Simulation summary

Pt3Pd3Ag3AlIn2 (Cmm2)
functional: r²SCAN
bulk modulus B: 149 GPa

ordered In$_{0.6}$Al$_{0.4}$P$_{0.4}$Sb$_{0.6}$ (R3m)
functional: GAM
bulk modulus B: 44 GPa

ordered AlAs$_{0.5}$Sb$_{0.5}$ (P$\bar{4}$m2)
functional: PET-OMAD-S (machine-learned potential)
bulk modulus B: 58 GPa

CuV$_3$ (Cmmm)
functional: SevenNet-l3i5 (machine-learned potential)
bulk modulus B: 152 GPa

TaNb3AsN3 (Pmm2, no. 25)
functional: PET-OMat-S (machine-learned potential)
bulk modulus B: 241 GPa

V$_2$GeN (P6$_3$/mmc)
functional: GGA-PBEsol
bulk modulus B: 209 GPa

ScRhPdCu (Pmmm)
functional: PET-OMat-S (machine-learned potential)
bulk modulus B: 144 GPa

SnZrY (P4/nmm)
functional: SevenNet-0 (machine-learned potential)
bulk modulus B: 74 GPa

NaLiRaSnSe4 (I-4)
functional: PET-MAD-S 1.6 (machine-learned potential)
bulk modulus B: 29 GPa

PdAl2Se4 (P-42m)
functional: PET-OMAD-S (machine-learned potential)
bulk modulus B: 41 GPa

Sn$_2$ZrS$_2$Se$_4$ (P3m1)
functional: rVV10
bulk modulus B: 35 GPa

Cu$_3$Au (Pmmm)
functional: GGA-PBEsol
bulk modulus B: 169 GPa
experiment: Cu3Au (Pm-3m): bulk modulus 152 GPa